Simulation summary

PBE run on Ni3Sn in Pmmn, (100) surface, 4.2 Å film finished: calculated band-gap energy = 0.00 eV; vs lab value: bulk Ni3Sn (P63/mmc): band gap = 0 eV (metallic, no gap)
PBE0@PBE run on Cd2STe in R3m, (11-20) surface, 4.4 Å film finished: calculated band-gap energy = 3.51 eV
HSE06 run on InTe, free-standing 2D crystal finished: calculated band-gap energy = 2.04 eV
PBE run on Na3BiO4 in P2/c (remark: doubtful) finished: calculated band-gap energy = 1.02 eV; vs lab value: band gap = 2.61 eV (monoclinic, powder)